First-principles data

When Hf₂ZrS₅Se (P3m1) is calculated with DFT-LDA, the volume is 21.1 Å³ per atom. When CIN (R3m) (at 4 GPa) is calculated with r²SCAN+D3(BJ), the volume is 20.3 Å³ per atom. We ran SCAN on Ni₂SiGe (Fm3̄m) and found that its volume is 11.6 Å³ per atom. When Ru₂CoNiAl₄ (P4/mmm) (P4/mmm order with 100% unlike pairs) is calculated with SevenNet-0 (machine-learned potential), the volume is 12.7 Å³ per atom. We ran GFN1-xTB (tight binding) on Ga₆AlN₆As (R3m) (at 2 GPa) and found that its volume is 13.9 Å³ per atom. We ran SevenNet-0 (machine-learned potential) on Ba₂Ag₄Sn₃P (P4̄m2) and found that its volume is 26.5 Å³ per atom. We ran MACE-MPA-0 (machine-learned potential) on CuCr₅Se₈ (F4̄3m) (-2.4% biaxial strain in the (001) plane) and found that its volume is 20.6 Å³ per atom. We ran GGA-PBEsol on Ba₂MnB₂O₆ (C2/m) (spins ferromagnetic) and found that its volume is 12.8 Å³ per atom. When Ca₇Bi₃O₂ (I4/mmm) is calculated with HSE, the volume is 25.5 Å³ per atom. When palladium (Pd) is calculated with AM05, the volume is 14.5 Å³ per atom. In experiments on it, the volume is 14.75 Å³/atom (diffraction). We ran GGA-PBEsol on dicobalt carbide (Co₂C) (Pnnm) and found that its volume is 8.8 Å³ per atom. In the lab, it shows a volume of 9.38 Å³/atom (diffraction). When SnZnSeTe (Cc) is calculated with GGA-PBEsol, the volume is 27.2 Å³ per atom. We ran GGA-PBEsol on Ta₂Nb₃ (I4/mmm) and found that its volume is 17.6 Å³ per atom. We ran BEEF-vdW on silicon diselenide (SiSe₂) (C222₁) and found that its volume is 29.7 Å³ per atom. As measured, SiSe2 (Ibam) has a volume of 28.28 Å³/atom (diffraction). We ran GGA-PBEsol on MgHgZn2Te4 (Amm2) and found that its volume is 30.9 Å³ per atom. We ran GGA-PBEsol on Sc₂In₂SbTe₃ (Imm2) and found that its volume is 28.1 Å³ per atom.